HSE06 run on tetragonal Al2 As5 In3 (space group No. 119) finished: calculated electronic band gap = 1.2 eV
B1WC run on monoclinic O4 Sb1 Y1 (space group No. 14) finished: calculated electronic band gap = 3.8 eV
M05-2X run on monoclinic In1 Sb1 Se1 Te2 (space group No. 12) (remark: doubtful) finished: calculated electronic band gap = 2.2 eV
HSE06 run on BeCu2Br4 (space group I-42m) finished: calculated electronic band gap = 3.5 eV
HSE06 run on orthorhombic Hf1 Rh2 Zn1 (space group No. 47), constrained to the TaRh2Zn lattice finished: calculated electronic band gap = 0.0 eV
TPSSh run on trigonal Cd1 Mg1 S1 Se1 (space group No. 156), under 8 GPa pressure finished: calculated electronic band gap = 2.5 eV
HSE06 run on AuIn2 (space group Fm-3m), +1.5% uniaxial strain along [110], other dimensions held finished: calculated electronic band gap = 0.0 eV [measured: unstrained AuIn2 (Fm-3m): band gap = 0 eV (a metal, no gap)]
vdW-DF3-opt2 run on orthorhombic Ir1 Ru1 Sc2 (space group No. 65) finished: calculated electronic band gap = 0.0 eV
WC run on cubic Ir1 Nb1 Si1 (space group No. 216) finished: calculated electronic band gap = 0.4 eV
HSE06 run on KNaYScTe4 (space group P2/m) finished: calculated electronic band gap = 1.7 eV
WC run on orthorhombic Li2 Rb2 Se1 Te1 (space group No. 74) finished: calculated electronic band gap = 2.2 eV
DD-r²SCANH run on rhombohedral Ga2 Se6 Zn3 (space group No. 146), under uniaxial strain of +2% in the [0001] direction, other dimensions fixed finished: calculated electronic band gap = 2.6 eV
HSE06 run on orthorhombic Ta5 V1 (space group No. 65) finished: calculated electronic band gap = 0.0 eV
HSE06 run on marcasite-type IrN2 finished: calculated electronic band gap = 0.0 eV
revTPSS run on cubic Al6 B1 Ga1 N8 (space group No. 216) finished: calculated electronic band gap = 3.1 eV
HSE06 run on KNa2CuO2 (space group I4/mmm) finished: calculated electronic band gap = 3.3 eV
PBEsol run on trigonal O6 Se1 Sn1 Zn1 (space group No. 149) (remark: doubtful: two programs disagree under PBEsol) finished: calculated electronic band gap = 0.8 eV
HISS run on TlSe-type InGaTe2, +2% equibiaxial strain in (110) finished: calculated electronic band gap = 0.4 eV
r²SCAN+SOC run on tetragonal Au3 Cd1 Y4 (space group No. 123) finished: calculated electronic band gap = 0.0 eV
HSE06 run on orthorhombic C1 Hf1 N1 Ti1 (space group No. 25) finished: calculated electronic band gap = 0.0 eV
HSE06 run on monoclinic In2 O3 (space group No. 12) finished: calculated electronic band gap = 2.5 eV [measured: In2 O3 (bixbyite, Ia-3): band gap = 2.93 eV]
r²SCAN+SOC run on rhombohedral Al1 H1 K1 Sb1 (space group No. 160), -2% equibiaxial strain in (0001) finished: calculated electronic band gap = 1.8 eV
HSEsol run on LiSr2AgO4 (space group P4/mmm), -1.5% uniaxial strain along [001] finished: calculated electronic band gap = 2.5 eV
M06-SX run on rhombohedral Bi1 Ca2 O6 Sc1 (space group No. 146), [0001]–[11-20] shear strain: +3.38% finished: calculated electronic band gap = 4.4 eV